Simulation summary

TPSS run on ordered AlAs₀.₅Sb₀.₅ (112̄0) (space group R3m), 12.7 Å slab finished: computed smallest direct gap = 1.288 eV
HSE06@PBE run on ordered NaCl₀.₆Br₀.₄ (100) (space group C2/m), 4.5 Å slab finished: computed smallest direct gap = 5.757 eV
HSE06@PBE run on ordered Mg₀.₂₅Zn₀.₇₅S₀.₅Se₀.₅ (112̄0) (space group P3m1), 9.8 Å slab finished: computed smallest direct gap = 3.305 eV
PBE0@PBE run on MgTa2O6 (space group P42/mnm), (001) surface, 18.4 Å film finished: computed smallest direct gap = 5.405 eV; vs observed: bulk MgTa2O6 (P42/mnm): band gap = 4.28 eV (absorption edge in optical transmission)
AM05 run on In2GaAlN4 (space group Cm), (010) surface, 8.4 Å film finished: computed smallest direct gap = 0.865 eV
r2SCAN run on tetragonal zirconium oxysulfide (100) (space group P4/nmm), 5.4 Å slab finished: computed smallest direct gap = 1.977 eV
HSE06@PBE run on ordered In₀.₇₅Al₀.₂₅P (112̄0) (space group P3m1), 8.1 Å slab finished: computed smallest direct gap = 2.445 eV; vs observed: In0.75Al0.25P (alloy, P63mc): band gap = 2.05 eV (nanostructure, 300 K, cathodoluminescence)
PBEsol run on low quartz (silica), (101̄0) facet, 7.1 Å slab (remark: doubtful: the cell's symmetry or starting geometry may have kept it from a lower structure) finished: computed smallest direct gap = 2.110 eV; vs observed: bulk SiO2 (P42/mnm): optical gap = 8.75 eV (single crystal, 290 K, optical absorption threshold)